With MACE-MPA-0 (machine-learned potential), we obtain for Ag incorporated on the Ni sublattice (site 2 of 2) in IrPtNi2Si4 (space group Pm) (1 in 8) a substitution energy E_sub of 1.98 eV.
With DFT (LDA), we obtain for the (100) facet of Co2C (space group Pnnm) (8.6 Å film) a magnetization M of 0.23 μB/atom.
Calculations on AlBiFe2O6 (space group R3) with DFT-PBEsol yield a largest single-site spin moment (m_max) of 3.642 μ_B.
With DFT-PBE, we obtain for the (100) facet of Ni2B (space group I4/mcm) (5.0 Å film) a work function of 4.35 eV.
Calculations on a neutral vacancy on the Ga sublattice in ordered GaSb0.25As0.75 (space group P-43m) (32-atom cell) with DFT-PBEsol yield an average outward displacement of the defect's nearest neighbors of -0.342 angstrom and a maximum host-atom displacement of 0.704 angstrom.
With vdW-DF-C09, we obtain for vanadium incorporated on the Mo sublattice in ordered W0.5Mo0.5S0.5Se1.5 (space group P3m1) (1 in 4) (remark: doubtful: it includes the strain energy of another functional's geometry) a substitution energy E_sub of -0.15 eV.
With DFT-PBE, we obtain for the (110) facet of Co3Pd2 (space group I4/mmm) (3.7 Å film) a work function of 4.60 eV.
With DFT-PBE, we obtain for the (111) facet of NiSi2 (space group Fm-3m) (9.4 Å film) a work function of 4.53 eV. When NiSi2 (Fm-3m) is measured, the work function is 5.03 eV.
Calculations on a neutral Si vacancy (site 3 of 4) in SnSi4C5 (space group Cm) (30-atom cell, from the pure elements) with SevenNet-l3i5 (machine-learned potential) yield a defect formation enthalpy ΔHf of 6.86 eV.
Calculations on a neutral vacancy on the Ta sublattice (site 2 of 2) in Ta4MnS8 (space group P63/mmc) (26-atom cell) with WC (remark: doubtful) yield a density of states within about 0.4 eV of the Fermi energy of 0.414 states/eV per atom and a degree of spin polarisation around EF of 22.03 %.
Calculations on TaW2Mo2 (space group C2/m) with rev-vdW-DF2 (remark: doubtful: it includes the strain energy of another functional's geometry) yield a heat of formation of -0.07 eV atom⁻¹.
Calculations on TaNbCN (space group Pmm2) with DFT-PBE yield a density of states within about 0.4 eV of the Fermi energy of 0.529 states/eV per atom.
With DFT-PBE, we obtain for a neutral H interstitial in β-Si3N4 (space group P63/m) (28-atom cell) (remark: doubtful) a total spin magnetic moment of the cell of 0.213 μ_B and a largest single-site spin moment (m_max) of 0.005 μ_B.
With DFT-PBEsol, we obtain for a sheet of In3Sb3SeS2Te6 (remark: doubtful) an ionisation energy of 5.62 eV.
With DFT-PBEsol, we obtain for ordered Cd0.5Mg0.5Te (space group P3m1) a heat of formation of -0.60 eV atom⁻¹.
With DFT-PBE, we obtain for the (001) facet of α-PbO2-type SnO2 (space group Pbcn) (13.1 Å film) (remark: doubtful: it includes the strain energy of another functional's geometry) a surface energy γ of 1.34 J/m^2.
With HSE06@PBE, we obtain for the (010) facet of monoclinic Li2ZrO3 (space group C2/c) (9.1 Å film) a theoretical bandgap energy of 4.94 eV. When bulk Li2ZrO3 (C2/c) is measured, the smallest direct gap is 5.5 eV (powder, UV-vis diffuse reflectance).
With DFT-r2SCAN, we obtain for the (010) facet of BiSbTe4 (space group C2/m) (6.9 Å film) (remark: doubtful: it includes the strain energy of another functional's geometry) a surface energy γ of 0.23 J/m^2.
With DFT-PBE, we obtain for Ta2NbGe6 (space group C222) a cell volume per atom of 16.4 Å³ per atom.
With DFT-PBEsol, we obtain for a neutral Li interstitial in YAlO3 (space group R3) (40-atom cell, from the pure elements) (remark: doubtful: it includes the strain energy of another functional's geometry) a defect formation enthalpy ΔHf of 0.11 eV.
Calculations on a neutral vacancy on the Si sublattice (site 4 of 4) in ordered Si0.5Ge0.375Sn0.125 (space group P3m1) (32-atom cell) with DFT-PBEsol yield a density of states within about 0.4 eV of the Fermi energy of 0.184 states/eV per atom.
Calculations on KGaF4 (space group I-4m2) with DFT (LDA) yield an effective mass of electrons of 0.67 m₀.
With PET-MAD-S 1.6 (machine-learned potential), we obtain for ZrNbC2 (space group R-3m) a cell volume per atom of 12.0 Å³ per atom.
With DFT (LDA), we obtain for the (110) surface of Heusler Ni2MnSn (space group Fm-3m) (8.6 Å film) a theoretical bandgap energy of 0.00 eV.